We ran DFT (r2SCAN) on half-Heusler ScPtSb (space group F-43m) and found that its atomic volume is 21.4 Å3/atom.
We ran r2SCAN+rVV10 on Ba₄Bi₂O (space group I4mm, No. 107) and found that its net magnetic moment μ is 0.00 μB per atom.
When the (01-11) surface plane of AsCuLuPZn (space group P3m1, No. 156) is calculated with DFT (r2SCAN), the γ_surf is 0.65 J/m2.
When Au₄Gd₂O₉ (space group P4₂/mnm, No. 136) is calculated with DFT (r2SCAN) (remark: the magnetic order is undecided), the maximum local magnetic moment is 6.87 Bohr magnetons, the magnetization is 0.00 T and the energy change from FM to the most stable non-FM ordering is -1 meV per magnetic atom.
We ran hybrid DFT (HSE06) on NaY2Hf4C2N5 (space group R-3m) and found that its calculated minimum direct energy gap is 1.66 eV.
We ran DFT (r2SCAN) on B₂Ta₃ (space group P4/mbm, No. 127) and found that its charge-current spin polarization P_j (majority spin positive) is 0.00 %, its minimum plasma frequency over all directions is 4.32 eV, its largest principal value of the plasma frequency tensor is 5.50 eV, its ρλ product is 15.3 10⁻¹⁶ Ω m², its ρλ figure of merit along the optimum axis is 11.7 10⁻¹⁶ Ω m² and its ρλ figure of merit along the least favorable axis is 18.0 10⁻¹⁶ Ω m².
When Hg₂Ni₃O₈Te (space group P4₃32, No. 212) is calculated with r2SCAN+U, the enthalpy of formation is -1.03 eV per atom.
We ran r2SCAN+U on beta-BiFeO₃ (space group Pnma, No. 62) and found that its atomic volume is 12.0 Å3/atom. Experimentally, BiFeO3 (R3c) has a volume of 12.47 Å³/atom (295 K, diffraction).
When Bi2FeTa3O12 (space group Pc) is calculated with r2SCAN+U, the G-modulus is 79 GPa and the modulus of elasticity is 198 GPa.
We ran DFT (r2SCAN) on Mg₁₉N₁₈Zn₈ (space group R3m, No. 160) and found that its enthalpy of formation is -0.68 eV per atom.
We ran r2SCAN+rVV10 on Sb₂Se₅ (space group Cc, No. 9) and found that its atomic volume is 32.0 Å3/atom.
When RbAu3Ga4S8 (space group Pbam) is calculated with r2SCANh, of the electrons alone, at long wavelengths, the refraction index is 2.214 and the birefringence Δn is 0.436.
When CdZnIn4Sn2As8 (space group C2) is calculated with rev-vdW-DF2, the enthalpy of formation is -0.17 eV per atom.
When GeSe₂ (space group P2₁/c, No. 14) is calculated with HSE06, on the structure from r2SCAN+rVV10, of the electrons alone, at long wavelengths, the birefringence Δn calculated with HSE06 is 0.290 and the n_HSE06 is 2.451. As measured, GeSe2 (phase not stated) has a refractive index of 2.83 (at 589 nm, middle principal value).
We ran AMSET without the carriers' screening of phonons (r2SCAN's bands fitted to HSE06's, with spin-orbit coupling) on Cu4TiTeSe3 (space group R3m) (temperature: 300, bands: hse06, carriers: electrons, doping: 19) and found that its Seebeck coefficient calculated with AMSET at 300 K and an electron concentration of 10¹⁹ cm⁻³ is -586 μV K⁻¹, its maximum n-type power factor at 300 K (AMSET) is 39.6 μW/(cm K²), its (S²σ)_max along the best-performing axis (n-type, T = 300 K, AMSET) is 40.3 μW/(cm K²), its n-type power factor anisotropy at 300 K (AMSET, best-axis peak over worst-axis value at the same doping) is 1.0 and its maximum figure of merit zT under electron doping at 300 K using an assumed lattice thermal conductivity is 0.83.
We ran DFT (r2SCAN) on AgAs₂KSe₆Zn₂ (space group I222, No. 23) and found that its G-modulus is 14 GPa and its modulus of elasticity is 36 GPa.
We ran DFT (r2SCAN) on AuSTl (space group P4₂/nmc, No. 137) and found that its atomic volume is 27.5 Å3/atom.
We ran r2SCAN+rVV10 on ClInS₄Sb₂ (space group C2/m, No. 12) and found that its ρ is 4.45 g cm⁻³, its E_hull (compound itself excluded from the hull) is -9 meV per atom and its cohesive energy is 3.35 eV per atom.
When SbScTe₃ (space group C2/c, No. 15) is calculated with r2SCAN+rVV10, the G-modulus is 18 GPa and the modulus of elasticity is 43 GPa.
We ran r2SCAN+rVV10 on In₁₀Rb₃Sb₇ (space group Cc, No. 9) (temperature: 300) and found that its Γ_4ph/Γ_total of heat-carrying phonons at 300 K (r2SCAN, BTE) is 17.3 % and its thermal-conductivity-weighted median phonon mean free path at 300 K from r2SCAN BTE calculations is 5.5 nm.
We ran r2SCAN+U on HfHgO₈V₂ (space group I-4, No. 82) and found that its net magnetic moment μ is 0.00 μB per atom.
When AgLuTe₄V₂ (space group P2₁/m, No. 11) (temperature: 300) is calculated with Boltzmann equation in r2SCAN, the mean relative phonon linewidth at 300 K (r2SCAN) is 4.4 % and the relative coherence contribution to the lattice thermal conductivity at 300 K (r2SCAN) is 17 %.
When the (101) surface of TaFe2Ru9Ga2Al4 (space group P-1) is calculated with DFT (r2SCAN), the γ_surf is 2.77 J/m2.
When C₅Ti₄V (space group I4/m, No. 87) is calculated with DFT (PBEsol), the atomic volume is 9.6 Å3/atom.
When LiO₄Ti₂ spinel is calculated with DFT (r2SCAN) (remark: the magnetic order is undecided), the maximum local magnetic moment is 0.20 Bohr magnetons, the magnetization is 0.09 T, the magnitude of the spin polarisation of the Fermi-level density of states is 23 % and the energy change from FM to the most stable non-FM ordering is 4 meV per magnetic atom.
When ordered CuInSe₁.₅S₀.₅ (space group C2, No. 5) is calculated with a fit to the RPA's screening (on r2SCAN's bands), the reciprocal screening length is 1.19 Å⁻¹.
We ran r2SCAN+rVV10 on I₅Nb₃Te₃Ti (space group R3m, No. 160) and found that its ρ is 6.35 g cm⁻³, its E_hull (compound itself excluded from the hull) is 38 meV per atom and its cohesive energy is 4.01 eV per atom.
We ran DFT (r2SCAN) on CaCu₂La₂Sb₄Zn (space group I-42d, No. 122) and found that its bulk modulus B is 63 GPa.
When Pt₃V (space group P6₃/mmc, No. 194) is calculated with DFT (r2SCAN), the net magnetic moment μ is 0.00 μB per atom. In the lab, Pt3V (Cu3Au type, Pm-3m) shows a saturation moment per atom of 0.0253 μB (atomically ordered).
When the (11-20) surface plane of Al₃CZr₅ (space group P6₃/mcm, No. 193) is calculated with DFT (r2SCAN), the γ_surf is 1.85 J/m2.
When Nd2MnTe7 (space group Cmcm) (wavelength: 633, thickness: 10) is calculated with r2SCAN+rVV10, the minimum plasma frequency over polarization directions is 0.03 eV, the second-highest principal plasma energy divided by the highest is 1, the optical transmission window width above the lowest-energy plasmon is 0.00 eV, the 633 nm reflectivity is 54 %, the −Re(ε)/Im(ε) at a wavelength of 633 nm is 0.00 and the CIELAB L* is 62.
When the (010) surface plane of Al₂Sb₆Sr₅ (space group Pbam, No. 55) is calculated with r2SCAN+rVV10, the γ_surf is 0.74 J/m2.